Crystal  Symmetry  Case  Method  Remark  net magnetization [μ_B/atom]  experiment
Ti5Co4Al  P4/mmm  -  GGA-PBEsol  -  0.23  -
Fe2 O6 Y1  P-31m, #162  -  SCAN+rVV10  -  0.56  -
Co2PtAl3  P3m1  -  TPSS  -  0.57  -
Mn1 Pt9 Y2  I4/mmm, #139  -  r²SCAN  not the ground state  0.41  -
Al1 Cu1 F6  P3, #143  -  optPBE-vdW  -  0.08  -
Al1 Co1 Cu1 Ir1  P3m1, #156  -  GGA-PBEsol  -  0.29  -
CrRhPd6  P4/mmm  -  r²SCAN+rVV10  doubtful  0.00  -
Mo1 S8 Ti2 Zr1  P2/m, #10  -1.5% uniaxial strain along [100]  HSE12  -  0.17  -
Co8 Ti1 V3  P-4m2, #115  -  GGA-PBEsol  -  0.34  -
Hf2 Mn1 Pt9  P4/mmm, #123  spins alternating (110) planes  GGA-PBEsol  -  0.00  -
O8 Sn1 Ta2 Ti1  P2/m, #10  at 7.5 GPa  MS-PBEl  -  0.09  -
Mn2 Ni3  R-3m, #166  -3.6% biaxial strain in the (10-10) plane, other dimensions held  r²SCAN  doubtful  0.80  -
As2 U1  Pnma, #62  -  r²SCAN  -  0.67  -
Co3 Ni4 Pt1  Cm, #8  -  r²SCAN  -  1.11  -
Fe3 Se4  P63/m, #176  -  HSE  -  0.83  Fe3 Se4 (ordered NiAs type, C2/m): saturation moment per atom 0.0986 μB
B1 Fe1  Pnma, #62  spins parallel  MS1  -  0.61  B1 Fe1 (Pnma): saturation moment per atom 0.549 μB (powder, magnetometry)